DFT results

In experiments on NiF2 (P42/mnm), the density is 4.7 g/cm³ (298 K) and a = 4.65, c = 3.083 Å (rutile). When rutile NiF2 is calculated with DFT-PBE, the ρ is 4.655 g/cc, the ⟨d_NN⟩ is 2.024 Å, the a is 4.719 Å, the lattice parameter c is 3.097 Å and the mean distance between the nickel site and the 6 closest atoms is 2.028 Å.

We ran DFT (LDA) on LuAlO3 (R-3) and found that its CBM effective mass is 0.48 m0.

Measurements on Si0.5Ge0.5 (alloy, amorphous) find an optical gap of 1.43 eV (film, hydrogenated a-Si,Ge:H, about 50 at.% Ge, magnetron sputtered, Tauc plot). We ran HSE06@PBE on SiGe (Pmma) (-1% biaxial strain in the (001) plane) and found that its computed band gap is 0.82 eV.

When W3C (Pnma, #62) is calculated with DFT (LDA), the volume is 12.7 Å^3/atom.

When TiSi2O6 (C222) (-0.75% biaxial strain in the (001) plane) is calculated with DFT-r2SCAN, the computed band gap is 4.62 eV.

When BaPtAl (P-6m2, #187) is calculated with LAK (remark: doubtful), the Fermi velocity averaged over the Fermi surface is 3.858 10⁵ m/s.

We ran DFT-PBEsol on BaAg2O2 (I41/amd, #141) ((110) biaxial strain, ε_∥ = +1%, ε_⊥ = 0) (remark: doubtful: the differences between the cells may be largely numerical noise or rounding) and found that its CBM effective mass is 0.94 m0.

When AgAl3 (P4/mmm, #123) is calculated with DFT-PBE, the computed band gap is 0.00 eV.

Experiment gives SnSe (Fm-3m) a = 6.02 Å (cF8). Experiment gives SnSe (orthorhombic distorted rock salt, Pnma) a density of 6.18 g/cm³ (300 K). When rock-salt SnSe (Fm-3m) is calculated with DFT-r2SCAN, the a is 6.008 Å, the ρ is 6.054 g/cc and the ⟨d_NN⟩ is 3.004 Å.

We ran DFT-PBEsol on Zn2Al3 (C2/m, #12) and found that its a is 9.283 Å, its b lattice parameter is 2.804 Å, its lattice parameter c is 6.901 Å, its ρ is 4.526 g/cc, its ⟨d_NN⟩ is 2.778 Å and its β (conventional cell) is 120.1 °.

We ran DFT-r2SCAN on SnGe2Si3N8 (C2) (-2.4% biaxial strain in the (001) plane) and found that its a is 9.251 Å, its b lattice parameter is 6.625 Å, its lattice parameter c is 6.589 Å, its ρ is 5.143 g/cc, its ⟨d_NN⟩ is 1.751 Å and its minimum first-shell coordination distance d_min of Sn is 1.957 Å.

When an ultrathin sheet of InSe (uniaxially strained by +4% along a shortest lattice vector) is calculated with DFT-HSE06, the computed band gap is 2.14 eV.

When a sheet of WMoSe4 is calculated with SCAN, the conduction band minimum below the vacuum level is 3.66 eV.

When Hf4Zr4C3N5 (Cm, #8) (+5.4% [100]/[010] shear strain) is calculated with DFT-PBEsol, the near-Fermi-level density of states (DOS, window half-width ≈ 0.4 eV) is 0.259 states/eV per atom, the strain energy is 23.45 meV atom⁻¹ and the shear stress σ_s is 11.69 GPa.

When TlKPb2I6 (P4/mmm, #123) is calculated with MACE-MPA-0 (machine-learned potential), the volume is 50.9 Å^3/atom.

In the lab, GaSb (P63mc) shows a band gap of 0.84 eV (nanostructure, monochromated valence EELS onset). We ran DFT-r2SCAN on wurtzite GaSb and found that its computed minimum direct band gap is 0.389 eV.

When Zr2TiNiSi4 (Pm, #6) ((100) biaxial strain, ε_∥ = -4.5%, ε_⊥ = 0) is calculated with DFT (LDA), the near-Fermi-level density of states (DOS, window half-width ≈ 0.2 eV) is 0.474 states/eV per atom.

When TaVSe5 (I4mm, #107) (at 1.5 GPa) is calculated with CHGNet 0.3.0 (machine-learned potential), the volume is 36.8 Å^3/atom.

When Hf3Zr3Ti2O16 (C2) (+0.5% biaxial strain in the (010) plane) is calculated with DFT-PBE, the a is 11.57 Å, the b lattice parameter is 5.054 Å, the lattice parameter c is 10.16 Å, the ρ is 7.112 g/cc, the ⟨d_NN⟩ is 1.984 Å and the minimum first-shell coordination distance d_min of Ti is 1.844 Å.

When Ga2PSb (P-4m2) is calculated with DFT-PBE, the volume is 25.2 Å^3/atom.

We ran DFT-PBE on MnCoSb2As2 (Pm, #6) (at 16 GPa) and found that its maximum distance from Mn to its first-shell neighbors is 2.516 Å and its ΔV/V is -13.79 %.

When Sc2AlRuO6 (R3, #146) is calculated with SevenNet-0 (machine-learned potential), the incompressibility is 187 GPa.

In experiments on unstrained BN (F-43m), the volume is 5.91 Å³/atom (diffraction). When BN (P-6m2) (+1% biaxial strain in the (0001) plane) is calculated with DFT (LDA), the volume is 8.9 Å^3/atom.

We ran PBE+D3(BJ) on CuAgBrI (R3m, #160) (same cell size and shape as NaAgBrI) and found that its computed band gap is 0.93 eV.

When MnCo6Pt (P4/mmm, #123) ((100) biaxial strain, ε_∥ = +1.5%, ε_⊥ = 0) is calculated with DFT (LDA), the maximum local spin moment is 1.456 μ_B.

We ran DFT-PBEsol on NbMo3 (Pm-3m) and found that its volume is 16.2 Å^3/atom.

When WCo (R-3m, #166) is calculated with DFT-PBE, the near-Fermi-level density of states (DOS, window half-width ≈ 0.2 eV) is 1.089 states/eV per atom, the Fermi velocity averaged over the Fermi surface is 4.271 10⁵ m/s, the DOS spin polarization near E_F is -12.40 % and the maximum local spin moment is 0.532 μ_B.

When an ultrathin sheet of Ti4SeS7 (uniaxially strained by +1.5% along a shortest lattice vector, transverse dimensions unchanged) is calculated with DFT-PBEsol (remark: doubtful: the cells may differ in a second way, such as a distortion that only some of them made, so their differences needn't come from the stated change), the conduction band minimum below the vacuum level is 5.67 eV.

When Er2Ni3B6 (Cmmm, #65) is calculated with DFT-PBE, the E_form is -0.59 eV atom⁻¹.

When Al4P3As (R3m, #160) (+4.5% [1-100]/[0001] shear strain) is calculated with HSE03, the computed minimum direct band gap is 2.596 eV.

We ran GW (G₀W₀@PBE) on HfSSe (P3m1, #156) and found that its computed minimum direct band gap is 2.381 eV.

We ran PET-MAD-S 1.6+D3(BJ) (machine-learned potential) on In2GaAlAs4 (Pmm2, #25) (same cell size and shape as In2GaAlSb4) and found that its G_VRH is 27.02 GPa, its VRH-averaged elastic modulus E is 57.41 GPa, its isotropic Poisson ratio (VRH) is 0.062, its longitudinal sound speed in the polycrystalline material is 3.745 km/s, its polycrystalline transverse sound velocity is 2.559 km/s and its Debye temperature from elastic constants is 262.9 K.